DFT results

According to MACE-MPA-0 (machine-learned potential), CsO4Rb3Rh [Cm] has a G_Hill of 11.48 GPa, an E_Hill of 29.93 GPa, a highest zone-center phonon frequency of the computed cell of 610.5 cm⁻¹, an alloy formation enthalpy from the C2/m parent compounds Cs4RhO4 and Rb4RhO4 of 2.565 meV/atom, a Poisson's ratio (Voigt–Reuss–Hill average) of 0.304 and a speed of sound (longitudinal, polycrystalline) of 3.040 km s⁻¹.
At the DFT-PBEsol level, HfTaAg [P4/nmm] shows an incompressibility of 152 GPa.
According to MACE-MPA-0 (machine-learned potential), AsLa8S3Sb4 [C2/m] has an average volume per atom of 30.8 Å³ per atom.
According to HISS+SOC, AlPd2SbZr2 [I-42d] has an effective mass of electrons of 0.49 mₑ.
According to DFT-PBEsol, the point defect Y(Pt) in Cu3Au-type Pt3Ti (on 1 of 24 sublattice sites) has a density of states within about 0.4 eV of the Fermi energy of 0.685 states/eV per atom.
According to HISS, Pt2SnY [P63/mmc] has a density of states within about 0.2 eV of the Fermi energy of 0.338 states/eV per atom.
At the r2SCAN+rVV10 level, the point defect Te(Sb) in Ge2S3Sb [P-1] (on 1 of 6 sublattice sites) shows a density of states within about 0.4 eV of the Fermi energy of 0.173 states/eV per atom.
At the DFT-r2SCAN level, the neutral point defect Ge(U) in scheelite-type GeO4U (24-atom simulation cell, with respect to the elemental phases) shows an E_form of 7.49 eV.
According to r2SCAN+SOC, GaScY [Pnma] has an average volume per atom of 23.7 Å³ per atom.
According to DFT-PBEsol, CoO6Sr2V [Fm-3m] has a G_Hill of 105.3 GPa, an E_Hill of 267.4 GPa, an elastic stiffness c11 of 309.3 GPa, an elastic stiffness c12 of 135.9 GPa, an elastic stiffness c44 of 119.9 GPa and a Poisson's ratio (Voigt–Reuss–Hill average) of 0.270.
At the DFT-r2SCAN level, BCl2H8InNa4O8 [P-4m2] shows an average volume per atom of 11.5 Å³ per atom.
At the DFT-r2SCAN level, the Ta2W (0 0 1) surface [I4/mmm] (14.6 Å slab) shows a density of states within about 0.2 eV of the Fermi energy of 0.750 states/eV per atom.
According to vdW-DF-cx, B2CaIr2 [Fddd] (remark: doubtful: it includes the strain energy of another functional's geometry) has a formation energy of -0.70 eV/atom.
According to DFT-HSE06, a (100)-oriented film of AuTaW (~8 Å thick, outermost Au replaced by Pt) has a calculated band gap of 0.00 eV.
According to PET-OMat-S+D3(BJ) (machine-learned potential), AlCl3 [R-3] has an average volume per atom of 22.3 Å³ per atom. When AlCl3 (C2/m) is measured, the volume is 22.09 Å³/atom (diffraction).
At the AM05 level, the point defect C(N) (site 2 of 2) in CrHf4N3 [P63/mmc] (16.7% C-doped) shows a density of states within about 0.4 eV of the Fermi energy of 0.441 states/eV per atom, a DOS spin polarization near EF of 7.31 % and a maximum local spin moment of 2.234 μ_B.